DFT results

crystal, space group, case, method, remark, result, measured
α-PbO, "P4/nmm, tetragonal", -2% uniaxial strain parallel to [100], DFT-LDA, -, calculated electronic band gap 1.03 eV, "unstrained PbO (tetragonal, P4/nmm): band gap = 1.9 eV (indirect)"
Si2CO6, "C222, orthorhombic", -, r²SCAN, -, volume 11.5 A^3/atom, -
CFN, "I4mm, tetragonal", -, r²SCAN+D3(BJ), -, mean nearest-neighbour distance 1.187 Å; first-shell ⟨d⟩ at the F site 1.248 Å, -
Bi3SbV4O16, "P2, monoclinic", -1.6% equibiaxial strain in (100), revM06, -, calculated minimum direct band gap 4.825 eV, -
Cu3Au-type Ir3Nb, -, -, PET-OMat-S (machine-learned potential), -, vL (polycrystal) 5.452 km/s; polycrystalline transverse sound velocity 3.228 km/s; θD^el 430.1 K, -
strontium magnesium selenide SrMg5Se6, "C2/m, monoclinic", -, GGA-PBEsol, -, E_f -1.36 eV/atom, -
C8H9NOSe, P-1, at 1.5 GPa, GAM, -, calculated minimum direct band gap 2.829 eV, -
Co4PtNi3, C2/m, -, mBEEF, doubtful: it includes the strain energy of another functional's geometry, E_f -0.04 eV/atom, -
C6H12N2O8, P-1, at 2 GPa, HSE06+D3, -, a 5.732 Å; cell length b 6.000 Å; unit-cell parameter c 7.136 Å; crystal density 1.811 g/cm3; mean nearest-neighbour distance 1.121 Å; shortest bond length from O to its first coordination sphere 1.001 Å, "C6H12N2O8 (P-1): a = 6.149, b = 6.198, c = 7.364 Å (single crystal, 120 K, single-crystal X-ray diffraction, on the paper's own axes)"
K4Au2PBi, Amm2, -2% uniaxial strain along [100], PET-OMAD-S (machine-learned potential), -, volume 31.0 A^3/atom, -
La-Pd-Au compound La2Pd3Au4, "Fmmm, orthorhombic", -1% equibiaxial strain in (100), GGA-PBEsol, -, electronic density of states near the Fermi level (within about 0.2 eV) 0.394 states/eV per atom; E(ε) − E(0) 3.131 meV atom⁻¹; direction-averaged in-plane stress σip (positive for tension) -2.568 GPa, -
Ga2S2Te, "R-3m, rhombohedral", "(0001) plane strained biaxially by -3%, remaining dimensions unchanged", r²SCAN+D3(BJ), -, mean nearest-neighbour distance 2.446 Å; shortest bond length from Ga to its first coordination sphere 2.328 Å; longest center-to-vertex distance in the Ga coordination polyhedron 2.328 Å, -
hafnium platinum germanide HfPtGe, "Pnma, orthorhombic", +1.5% equibiaxial strain in (010), HSE, -, calculated electronic band gap 0.00 eV, -
C2H6Mg, "P21/c, monoclinic", -, DD-RSH-CAM, -, calculated electronic band gap 6.52 eV, -
B7NAs6, I-4m2, -, r²SCAN, -, mh* (harmonic average over directions) 0.253 m_0, -
ZrPtS4, P2/m, -, rev-vdW-DF2, -, conduction-band effective mass 0.42 m_0, -
magnesium manganese nickel nitride MgMnNi2N, "P4/mmm, tetragonal", -, GGA-PBEsol, -, "electronic density of states near the Fermi level (within about 0.2 eV) 0.661 states/eV per atom; spin polarization P close to the Fermi level -2.07 %; largest atomic spin magnetic moment 1.846 Bohr magnetons; magnetocrystalline anisotropy per atom (positive favours an easy axis over an easy plane) -0.023 meV atom⁻¹; MCA energy density (+ easy axis, − easy plane) -0.334 MJ/m³; orbital part of the moment on the most strongly magnetic element 0.051 Bohr magnetons", -
Mg-Rh-Zn compound Mg5RhZn, "P4/mmm, tetragonal", -, GGA-PBEsol, -, C33 67.20 GPa; C44 35.37 GPa; Poisson's ratio νH in the Hill approximation 0.291; vL (polycrystal) 5.055 km/s; polycrystalline transverse sound velocity 2.744 km/s; θD^el 339.2 K, -
titanium vanadium molybdenum carbide Ti2VMoC4, "C2/m, monoclinic", -, GGA-PBEsol, -, electronic density of states near the Fermi level (within about 0.2 eV) 0.393 states/eV per atom; G_VRH 216.9 GPa; polycrystalline Young's modulus (Hill) 526.7 GPa; Poisson's ratio νH in the Hill approximation 0.214; vL (polycrystal) 9.753 km/s; polycrystalline transverse sound velocity 5.883 km/s, -
Ca2GeS4, P21/m, -1.2% uniaxial strain along [001], HSE, -, longest center-to-vertex distance in the Ca coordination polyhedron 2.972 Å; average lateral strain 0.330 %, -
rutile SnO2, -, "+1.6% [110] uniaxial strain, lateral dimensions fixed", r²SCAN, -, E(ε) − E(0) 3.871 meV atom⁻¹; uniaxial tensile stress (negative in compression) 6.275 GPa, -
indium oxide InO, "P41212, tetragonal", -, DFT-LDA, -, volume 21.4 A^3/atom, -
ordered PbS0.25Se0.5Te0.25, "R3m, rhombohedral", -, r²SCAN, -, crystal density 7.932 g/cm3; mean nearest-neighbour distance 3.071 Å; a 4.395 Å, -
NaBeAs, P63/mmc, "+2% biaxial strain in the (10-10) plane, other dimensions held", PET-OMAD-S (machine-learned potential), -, E(ε) − E(0) 5.053 meV atom⁻¹; direction-averaged in-plane stress σip (positive for tension) 2.084 GPa, -
Ag-Al compound Ag5Al, "Cmmm, orthorhombic", -, PET-OMat-S (machine-learned potential), -, E_f -0.05 eV/atom, -
Bi5SbS4Te5, P3m1, +2% biaxial strain in the (0001) plane, rev-vdW-DF2, -, calculated minimum direct band gap 0.152 eV, -
sodium chromium telluride NaCrTe2, "P-3m1, trigonal", -, PBEsol+U+SOC, -, net spin moment 0.76 μB per atom, "saturation moment per atom = 0.65 μB (single crystal, in a saturating field, 2 K, SQUID magnetometry)"
C12H16Cl2AuN4O2, "P-1, triclinic", -0.8% equibiaxial strain in (001), r²SCAN+D3(BJ), -, volume 9.9 A^3/atom, -
silver mercury indium telluride AgHgInTe3, "Cm, monoclinic", "57% unlike-species pairs, Cm ordering", TM, doubtful: it includes the strain energy of another functional's geometry, total energy with respect to the Cm configuration with 71% unlike-atom pairs 9.164 meV atom⁻¹, -
samarium silver germanide SmAg2Ge2, "I4/mmm, tetragonal", -, GGA-PBEsol, -, net spin moment 1.14 μB per atom, -
C3H4I2O2, "P21/c, monoclinic", pressure: 1.5 GPa, r²SCAN+D3(BJ), -, mh* (harmonic average over directions) 1.665 m_0, -
Co-Pt-Ni-Cu compound CoPtNi2Cu4, "I4mm, tetragonal", -, HISS, -, calculated electronic band gap 0.00 eV, -